At the PET-OMat-S (machine-learned potential) level, D022 VNi3 [I4/mmm] (-0.5% uniaxial strain along [001]) shows a V/N of 11.1 Å³/atom. In the lab, unstrained VNi3 (I4/mmm) shows a volume of 11.31 Å³/atom (diffraction).

According to PBE+D3(BJ), 1T-HfS₂ (+1.6% biaxial strain in the (0001) plane) has an energy relative to the unstrained structure of 5.454 meV/atom and a mean in-plane stress (negative in compression) of 2.573 GPa.

At the PBE0@PBE level, trigonal Sn₂ZrBa₃O₉ [#164] shows a computed bandgap of 5.34 eV.

According to GFN1-xTB (tight binding), monoclinic W₄S₃Se₅ [#8] (+0.75% biaxial strain in the (100) plane) has a hole eff. mass (directional harmonic avg.) of 0.686 mₑ, an energy relative to the unstrained structure of 1.349 meV/atom and a mean in-plane stress (negative in compression) of 1.565 GPa.

At the DFT-PBE level, Cd4TeSe3 [P-43m] shows a computed minimum direct energy gap of 0.524 eV.

According to HSE06@PBE, monoclinic Rb₄P₃Br₃ [#8] has a computed bandgap of 2.76 eV.

At the rev-vdW-DF2 level, monoclinic Mo₄SSeTe₆ [#6] (+1.5% uniaxial strain along [010]) shows a unit-cell edge length a of 5.957 Å, a b of 3.509 Å, a lattice parameter c of 13.82 Å, a D_calc of 7.245 g/cm3, an avg. NN distance rNN of 2.606 Å and a shortest S nearest-neighbour distance of 2.413 Å.

At the DFT-PBEsol level, rhombohedral SnSi₇ [#146] shows a unit-cell edge length a of 9.660 Å, a lattice parameter c of 5.699 Å, a D_calc of 3.410 g/cm3, an avg. NN distance rNN of 2.380 Å, a shortest Si nearest-neighbour distance of 2.339 Å and a longest Si–X distance (X = first-shell neighbor) of 2.578 Å.

According to SevenNet-l3i5 (machine-learned potential), Sr2ZrRuO6 [P4/mmm] has a V/N of 13.6 Å³/atom.

According to DFT-PBE, monoclinic Al₃P₂As [#9] has a D_calc of 2.770 g/cm3, an avg. NN distance rNN of 2.401 Å, a unit-cell edge length a of 6.838 Å, a b of 11.85 Å, a lattice parameter c of 6.837 Å and an interaxial angle β in the conventional cell of 109.4 deg.

At the HSE06@PBE level, hexagonal BAs [#187] shows a computed minimum direct energy gap of 1.091 eV. Experimentally, BAs (zinc blende, F-43m) has a smallest direct gap of 4.12 eV (300 K, spectroscopic ellipsometry).

According to DFT (LDA), orthorhombic Cu₂Sb₃Sn [#38] (at 1.5 GPa) has a V/N of 21.1 Å³/atom.

According to PET-OMat-S (machine-learned potential), triclinic SnZrHf₂O₈ [#1] (+2.4% uniaxial strain along [001], other dimensions held) has an energy relative to the unstrained structure of 5.749 meV/atom and an axial stress under uniaxial loading (tensile positive) of 6.152 GPa.

At the DFT-PBE level, orthorhombic V₂MoNbO₈ [#47] (-1.6% biaxial strain in the (001) plane) shows a net magnetization of 0.31 μB/atom.

At the GW (G0W0@PBE) level, monoclinic TiHfSe₄ [#11] (P21/m order with 50% unlike pairs) shows a computed bandgap of 0.88 eV.

At the rSCAN level, Au2AgSn [P-6m2] shows a mean density of states in a window of roughly ±0.2 eV centred on EF of 0.449 states/eV per atom and a mean Fermi velocity ⟨vF⟩ of 8.582 10⁵ m/s.